Computed values

[HSEsol] Y2Ni2O7 [Fd-3m]: cell volume per atom = 10.3 Å³ per atom
[DFT-r2SCAN] Ag6 Al2 Ge1 O6 [P-31m]: cell volume per atom = 12.5 Å³ per atom
[r²SCAN+U] O9 P2 Si1 V1 [P4/ncc]: cell volume per atom = 12.0 Å³ per atom; vs observed: volume = 12.02 Å³/atom (diffraction)
[DFT-r2SCAN] As1 In2 Li1 Se2 [I-4m2]: cell volume per atom = 27.0 Å³ per atom